Simulation summary

crystal, space group, system, functional, remark, result, lab value
LuO3, Cmcm, +2% biaxial strain in the (001) plane, DFT-r2SCAN, -, DOS within ~0.2 eV of E_F 1.061 states/eV per atom; E(ε) − E(0) 4.126 meV/atom; mean in-plane normal stress in the tension-positive convention 3.042 GPa, -
InGa3N4, R3m, "+0.75% shear, axes [1-100] and [11-20]", WC, -, calculated minimum vertical band gap 0.675 eV, "InGa3N4 (alloy, P63mc): band gap = 2.55 eV (film, 105 nm, 295 K, optical transmission)"
Zr3PtSe8, P-3m1, at 6 GPa, GFN1-xTB (tight binding), doubtful: it relaxed to a cell whose proportions differ from the given one's by over 8%; without LO-TO splitting, maximum zone-center phonon frequency (no LO-TO splitting) 239 cm⁻¹, -
RuCo3Ni2, P3m1, -, rMS-RPBEl, -, magnetic moment 1.09 μB/atom, -